{"formula": "NaSbTe2", "sg": "R3m", "xc": "PBEsol", "Debye temperature from elastic constants [K]": 171.8}
{"formula": "V", "sg": "Im-3m", "case": "+0.75% uniaxial strain along [111]", "xc": "r2SCAN", "density of states within about 0.2 eV of the Fermi energy [states/eV per atom]": 1.698, "⟨vF⟩ [10⁵ m/s]": 4.097, "E(ε) − E(0) [meV atom⁻¹]": 0.136, "longitudinal stress in uniaxial tension (+) or compression (−) [GPa]": 0.411}
{"formula": "C9H7N5", "sg": "P-1", "case": "at 3 gigapascals", "xc": "HSE06+D3", "calculated energy band gap [eV]": 4.5}
{"formula": "CrMn2I6", "sg": "C2/m", "xc": "r2SCAN+rVV10", "ΔHf [eV/atom]": -1.0}
{"formula": "Br3F", "sg": "Cmc2_1", "case": "at 2 gigapascals", "xc": "HSE06+BSE", "ground-state direct-exciton binding energy [eV]": 1.221, "excitation energy of the lowest-lying bright excitonic state [eV]": 2.374}
{"formula": "CuAlGaTe4", "sg": "P222", "xc": "TASK", "calculated energy band gap [eV]": 0.0}
{"formula": "C10H12N2O4", "sg": "P-1", "xc": "HSE06+D3(BJ)", "calculated energy band gap [eV]": 5.2}
{"formula": "PbFBr", "case": "2D sheet", "xc": "HSE03", "calculated lowest direct bandgap [eV]": 4.309, "direction-averaged hole mass mh (harmonic mean) [m₀]": 0.898}
{"formula": "LaFeSe3", "sg": "Pnma", "xc": "r2SCAN", "remark": "doubtful: it includes the strain energy of another functional's geometry", "ΔHf [eV/atom]": -1.2}
{"formula": "Ni2AuAgPb4", "sg": "P2/m", "xc": "PBEsol", "remark": "doubtful", "density of states within about 0.2 eV of the Fermi energy [states/eV per atom]": 0.583}
{"formula": "In3S4", "sg": "Fd-3m", "case": "+2% biaxial strain parallel to (001)", "xc": "r2SCAN", "V/N [A^3/atom]": 24, "measured": "unstrained In3S4 (Fd-3m): volume = 22.02 Å³/atom (diffraction)"}
{"formula": "IrRuZnGa", "sg": "F-43m", "case": "+1% biaxial strain parallel to (110)", "xc": "OFR2", "density of states within about 0.2 eV of the Fermi energy [states/eV per atom]": 0.949, "⟨vF⟩ [10⁵ m/s]": 4.275}
{"formula": "MgBeCd2Te4", "sg": "P3m1", "xc": "HLE17", "calculated energy band gap [eV]": 2.0}
{"formula": "Sc3Au2In", "sg": "P4/mmm", "xc": "HSE06", "density of states within about 0.2 eV of the Fermi energy [states/eV per atom]": 0.440}
{"formula": "Mg3PdAu5Zn3", "sg": "Imm2", "xc": "HSE06", "density of states within about 0.4 eV of the Fermi energy [states/eV per atom]": 0.225}
{"formula": "TiPdNi4", "sg": "F-43m", "case": "under uniaxial strain of -2.4% in the [001] direction", "xc": "vdW-DF2", "V/N [A^3/atom]": 13}
{"formula": "C6H4S4", "sg": "P2_1/c", "case": "at 1.5 gigapascals", "xc": "r2SCAN+D3(BJ)", "V/N [A^3/atom]": 12, "measured": "C6H4S4 (P21/c) at ambient pressure: volume = 13.96 Å³/atom (150 K, diffraction)"}
{"formula": "C5H5Cl3GaN", "sg": "P2_1/c", "xc": "HSE06+D3(BJ)", "calculated energy band gap [eV]": 5.3}
{"formula": "Ga4Sb3PS4", "sg": "Cm", "xc": "PET-OMat-S (machine-learned potential)", "remark": "doubtful: it relaxed to a cell whose proportions differ from the given one's by over 8%; without LO-TO splitting", "highest phonon wavenumber at q = 0 (without LO–TO splitting) [cm^-1]": 336}
{"formula": "BaMgC2N4", "sg": "R-3m", "xc": "GW (G₀W₀@r2SCAN)", "calculated lowest direct bandgap [eV]": 4.300}
{"formula": "TaMoSi2C4", "sg": "P3m1", "xc": "PBEsol", "ΔHf [eV/atom]": 0.1}
{"formula": "Co6PtGe4", "sg": "P3m1", "xc": "HSE06", "remark": "doubtful: this method may have relaxed the cell to another structure than the given one", "density of states within about 0.4 eV of the Fermi energy [states/eV per atom]": 0.259, "spin polarization P close to the Fermi level [%]": -8.63, "maximum spin magnetic moment on a single atom [μ_B]": 1.983}
{"formula": "Pt5CdSi", "sg": "P4/mmm", "xc": "PBEsol", "elastic stiffness c33 [GPa]": 297.6, "elastic stiffness c44 [GPa]": 66.98, "Poisson's ratio from the Hill-averaged bulk and shear moduli": 0.361, "isotropic aggregate VP [km s⁻¹]": 4.307, "speed of sound (shear waves, polycrystal) [km s⁻¹]": 2.010, "Debye temperature from elastic constants [K]": 269.7}
{"formula": "LiLu2NbO6", "sg": "P21/c", "case": "-1.6% biaxial strain in the (010) plane", "xc": "PBEsol", "remark": "doubtful", "direction-averaged hole mass mh (harmonic mean) [m₀]": 2.850}
{"formula": "Ac4SiGeI4", "sg": "P2/m", "xc": "rev-vdW-DF2", "length of lattice vector a [angstrom]": 8.005, "b-axis length [angstrom]": 4.630, "lattice parameter c [angstrom]": 11.29, "ρ [g/cm³]": 6.191, "avg. NN distance rNN [angstrom]": 3.271, "∠(a, c) of the conventional cell [°]": 103.6}
{"formula": "Li4IrO4", "sg": "I4/m", "xc": "BEEF-vdW", "remark": "not the ground state", "V/N [A^3/atom]": 11}
{"formula": "CSe2", "sg": "Pnma", "xc": "r2SCAN+D3(BJ)", "ΔHf [eV/atom]": 0.7}
{"formula": "Sr4Zr3SnO12", "sg": "P4/mmm", "case": "at 2 gigapascals", "xc": "HSEsol", "calculated lowest direct bandgap [eV]": 5.138}
{"formula": "B4P3Bi", "sg": "Amm2", "xc": "GFN1-xTB (tight binding)", "remark": "without LO-TO splitting", "highest phonon wavenumber at q = 0 (without LO–TO splitting) [cm^-1]": 780}
{"formula": "NiPtCuAl3", "sg": "Pmm2", "xc": "BEEF-vdW", "V/N [A^3/atom]": 17}
{"formula": "ScCr4C4", "sg": "I4/m", "case": "at 2 gigapascals", "xc": "PBEsol", "density of states within about 0.2 eV of the Fermi energy [states/eV per atom]": 0.754}
{"formula": "TaSn2Pt2Se10", "sg": "P-3m1", "case": "under uniaxial strain of +1.6% in the [1-100] direction", "xc": "r2SCAN+D3(BJ)", "length of lattice vector a [angstrom]": 3.759, "lattice parameter c [angstrom]": 29.15, "ρ [g/cm³]": 7.512, "avg. NN distance rNN [angstrom]": 2.605, "min. Sn–1NN distance [angstrom]": 2.683, "largest Sn–ligand distance in the first coordination shell [angstrom]": 2.702}